DFT results

- Al2 As3 Ga4 P2 Sb1 (Cm, #8): PET-MAD-S 1.6 (machine-learned potential) longitudinal speed of sound in a polycrystal 5.220 km/s, transverse speed of sound in a polycrystal 3.019 km/s, elastic Debye temperature 351.1 K
- As1 In6 P4 Sb1 (C222, #21): r²SCAN longitudinal speed of sound in a polycrystal 4.495 km/s, transverse speed of sound in a polycrystal 2.462 km/s, elastic Debye temperature 270.3 K
- silicon (Si): PET-OMAD-S (machine-learned potential) longitudinal speed of sound in a polycrystal 8.174 km/s, transverse speed of sound in a polycrystal 4.668 km/s, elastic Debye temperature 568.4 K; vs experiment: longitudinal speed of sound = 8.99 km/s (single crystal), transverse speed of sound = 5.5 km/s, Debye temperature = 645 K (diamond, 300 K)
- ordered AlAs<sub>0.75</sub>P<sub>0.25</sub> (P-43m, #215): DFT-LDA longitudinal speed of sound in a polycrystal 6.271 km/s, transverse speed of sound in a polycrystal 3.532 km/s, elastic Debye temperature 418.0 K
- B4PN3 (Cm): MACE-MPA-0 (machine-learned potential) longitudinal speed of sound in a polycrystal 11.44 km/s, transverse speed of sound in a polycrystal 6.463 km/s, elastic Debye temperature 1094 K
- Al4 As3 In2 P3 (Cm, #8): PET-OMat-S (machine-learned potential) longitudinal speed of sound in a polycrystal 5.521 km/s, transverse speed of sound in a polycrystal 3.115 km/s, elastic Debye temperature 358.0 K
- Al2 Ga1 In3 N6 (Cm, #8): PET-MAD-S 1.6 (machine-learned potential) longitudinal speed of sound in a polycrystal 6.928 km/s, transverse speed of sound in a polycrystal 3.801 km/s, elastic Debye temperature 537.7 K
- Pt (Fm-3m): CHGNet 0.3.0 (machine-learned potential) longitudinal speed of sound in a polycrystal 3.639 km/s, transverse speed of sound in a polycrystal 1.151 km/s, elastic Debye temperature 155.8 K; vs experiment: longitudinal speed of sound = 3.96 km/s (298 K), transverse speed of sound = 1.76 km/s, Debye temperature = 240 K (fcc)